First-principles data

compound  symmetry  case  functional  remark  result  experimental value
Ru  Fm-3m  -  DFT-r2SCAN  doubtful  lattice constant a 3.790 Å; density 12.33 g/cm³; mean distance to the nearest neighbour 2.680 Å  Ru (hexagonal close packed, P63/mmc): density 12.2 g/cm³
A15 V3Sn  Pm-3n  -  MACE-MPA-0 (machine-learned potential)  -  formation energy -0.1 eV/atom  formation enthalpy -66.9 kJ/mol (cubic, 298 K)
Sr2TeO  P4/mmm  -  DFT-PBEsol  -  elastic Debye temperature 272.1 K  -
A15 Mo3Al  Pm-3n  at 6 GPa  DFT-PBEsol  -  calculated band gap 0.0 eV  Mo3Al (Pm-3n) at ambient pressure: band gap 0 eV (a metal, no gap)
Li₂O (lithia)  Fm3̄m, No. 225  at 8 GPa  DFT-HSE06  -  calculated band gap 6.8 eV  Li2O (Fm-3m) at ambient pressure: optical gap 6.6 eV (optical absorption)
ordered KMg₀.₅Zn₀.₅F₃  Fm3̄m, No. 225  -  DFT (LDA)  -  shear modulus (Hill average) 46.07 GPa; Young's modulus (Hill average) 118.2 GPa; highest zone-centre vibration of the computed cell 551.8 cm⁻¹; energy of mixing from KZnF3 and KMgF3 in the Pm-3m structure 1.544 meV/atom; Poisson's ratio (Hill average) 0.283; longitudinal speed of sound in a polycrystal 6.311 km/s  -
hcp sodium  -  -  DFT-PBEsol  -  bulk modulus 9 GPa  Na (Im-3m): bulk modulus 6.8 GPa (experimental value quoted from Kittel's table)
galena (PbS)  Fm-3m  at 1 GPa  DFT-r2SCAN  -  volume 26 Å³/atom  PbS (Fm-3m) at ambient pressure: volume 26.15 Å³/atom (diffraction)
Al₃P₂Sb  I4̄m2, No. 119  -0.8% biaxial strain in the (001) plane  PET-OMat-S+D3(BJ) (machine-learned potential)  -  mean lattice thermal conductivity at 300 K 24.94 W/(m K); lattice thermal conductivity across the c axis at 300 K 29.54 W/(m K); lattice thermal conductivity along the c axis at 300 K 15.74 W/(m K); mean lattice thermal conductivity at 300 K with a single isotope of each element 25.20 W/(m K)  -
CaBr2  Pnnm  on the lattice of CaCl2  DFT-PBEsol  -  mean distance to the nearest neighbour 2.773 Å; mean distance from the Br site to its 3 nearest neighbours 2.778 Å  -
TiTaWAl₅  P4/mmm, No. 123  -  DFT-r2SCAN  -  density 7.218 g/cm³; mean distance to the nearest neighbour 2.765 Å; lattice constant a 3.910 Å; lattice constant c 8.241 Å; mean distance from the W site to its 12 nearest neighbours 2.813 Å  -
ZnO (zinc(II) oxide)  -  at 12 GPa  DFT-PBEsol  -  volume 11 Å³/atom  ZnO (P63mc) at ambient pressure: volume 11.90 Å³/atom (298 K, diffraction)
Sc₃AgN  Pm3̄m, No. 221  -  PET-MAD-S 1.6 (machine-learned potential)  -  shear modulus (Hill average) 68.74 GPa; Young's modulus (Hill average) 173.0 GPa; elastic constant C11 204.4 GPa; elastic constant C12 76.93 GPa; elastic constant C44 72.28 GPa; Poisson's ratio (Hill average) 0.259  -
MoVC  P3m1  -  PET-OMat-S (machine-learned potential)  -  shear modulus (Hill average) 115.7 GPa; Young's modulus (Hill average) 298.0 GPa; elastic constant C11 449.4 GPa; elastic constant C12 124.4 GPa; elastic constant C13 145.0 GPa; elastic constant C33 386.8 GPa  -
ZrWC₂  P6̄m2, No. 187  -  DFT-r2SCAN  -  lattice constant a 3.113 Å; lattice constant c 5.431 Å; density 10.90 g/cm³; mean distance to the nearest neighbour 2.220 Å  -
ordered AgBr₀.₅Cl₀.₅  P4/mmm, No. 123  -  optB88-vdW  -  elastic Debye temperature 142.2 K  -
InAlP2  P3m1  -4.5% biaxial strain in the (0001) plane  MACE-MPA-0 (machine-learned potential)  -  volume 22 Å³/atom  -
zinc-blende boron phosphide  F4̄3m, No. 216  -  WC  -  electron effective mass 0.31 m_e  electron mass 0.67 m_e (zincblende, 300 K)
Ca₂AsBr  R3̄m, No. 166  on the lattice of Ca2AsI  PBEsol+D3  -  calculated smallest direct gap 1.599 eV  -
zinc-blende aluminium phosphide  F4̄3m, No. 216  +1.6% uniaxial strain along [001]  DFT-PBEsol  -  hole mass (harmonic mean over directions) 0.341 m_e; shear modulus (Hill average) 45.90 GPa; Young's modulus (Hill average) 116.7 GPa; energy relative to the unstrained cell 1.380 meV/atom; uniaxial stress, positive in tension 1.386 GPa  -
NaP3  R-3m  -  HSE06@PBE  -  calculated band gap 1.3 eV  -
Na₈SO₃  Pm3̄m, No. 221  -  DFT-PBEsol  -  density 2.238 g/cm³; mean distance to the nearest neighbour 2.490 Å; lattice constant a 5.808 Å; mean distance from O to its 8 nearest neighbours 2.476 Å; mean distance from S to its 8 nearest neighbours 2.639 Å  -
YScN2  P3m1  -  MACE-MPA-0 (machine-learned potential)  doubtful  formation energy -1.7 eV/atom  -
Mo (molybdenum)  -  -  DFT-PBEsol  -  density of states within about 0.2 eV of the Fermi level 0.618 states/eV per atom; mean Fermi velocity 7.984 10⁵ m/s; shear modulus (Hill average) 126.9 GPa; Young's modulus (Hill average) 330.9 GPa; elastic constant C11 496.3 GPa; elastic constant C12 173.0 GPa  shear modulus 123 GPa (treated as isotropic solid), Young's modulus 324 GPa (bcc), C11 463.7 GPa (bcc, 298 K), C12 176 GPa (single crystal, 293 K, ultrasonic)
KSnSb  P6₃mc, No. 186  -  DFT-PBEsol  without LO-TO splitting  highest zone-center phonon 176 cm-1  -
ordered Ga₀.₂₅Al₀.₇₅N  I4̄2m, No. 121  -3% biaxial strain in the (100) plane  DFT-PBEsol  doubtful  electron effective mass 0.38 m_e  -
fluorite-type cobalt disilicide  -  at 4 GPa  DFT-PBEsol  -  density of states within about 0.2 eV of the Fermi level 0.331 states/eV per atom; mean Fermi velocity 7.631 10⁵ m/s; Drude plasma energy (mean over directions) 6.534 eV; resistivity times mean free path, ρλ (mean over directions) 9.114 10⁻¹⁶ Ω m²  CoSi2 (Fm-3m) at ambient pressure: plasma energy 5.8 eV (optical)
cubic zirconium monocarbide  -  +2.25% biaxial strain in the (001) plane, other dimensions held  DFT-r2SCAN  -  calculated band gap 0.0 eV  -
ZrHfC  R3m, No. 160  -  DFT-r2SCAN  -  formation energy -0.8 eV/atom  -
rock-salt CaS  Fm-3m  +2% uniaxial strain along [001]  PBEsol+D3  -  hole mass (harmonic mean over directions) 0.461 m_e  -
cubic cadmium(II) sulfide  F4̄3m, No. 216  +1% biaxial strain in the (111) plane  MACE-MPA-0 (machine-learned potential)  -  energy relative to the unstrained cell 1.428 meV/atom; mean in-plane stress, positive in tension 0.866 GPa  -
SnSiO4  I-4  -1.2% uniaxial strain along [001]  HSE06@PBE  -  calculated smallest direct gap 5.414 eV  -